DFT results

WO₂I₂ (I4/mmm) by DFT (PBE) -> net spin moment 0.00 μB per atom
Sr3FeAlO7 (I4mm) by DFT (r2SCAN) -> volume 12.1 Å^3/atom
KCd₄As₃ (P4/mmm) by r2SCAN+rVV10 -> volume 25.9 Å^3/atom; vs measured: KCd4As3 (R-3m): volume 25.91 Å³/atom (200 K, diffraction)
CsTaO2F2 (P4/mmm) by r2SCAN+rVV10 -> shear modulus G 54 GPa, Young's modulus of elasticity 137 GPa
RbGaSn₂S₆ (P1) by hybrid DFT (HSE06) -> theoretical smallest direct gap 3.09 eV
AlWO₄ (P-1) by hybrid DFT (HSE06) -> formation energy -2.46 eV per atom
YCuW₂O₈ (P-1) by hybrid DFT (HSE06) -> theoretical band-gap energy 2.36 eV
TlMn3O6 (C2/m) by hybrid DFT (HSE06) -> theoretical band-gap energy 1.81 eV
ZrSb (Fm-3m) by DFT (PBE) -> theoretical density 7.06 g/cm³, energy relative to competing phases 167 meV per atom, E_coh per atom 5.00 eV per atom, density of states at the Fermi level 0.70 per eV per atom
Ba₂BiScO₆ (Fm-3m) by r2SCAN+rVV10 -> theoretical density 7.11 g/cm³, energy relative to competing phases -113 meV per atom, E_coh per atom 5.59 eV per atom
ZrBr (R3m) by DFT (PBE) -> theoretical density 5.09 g/cm³, energy relative to competing phases 207 meV per atom, E_coh per atom 4.60 eV per atom, density of states at the Fermi level 0.50 per eV per atom
Hf(SeO3)2 (C2/m) by r2SCAN+rVV10 -> volume 16.0 Å^3/atom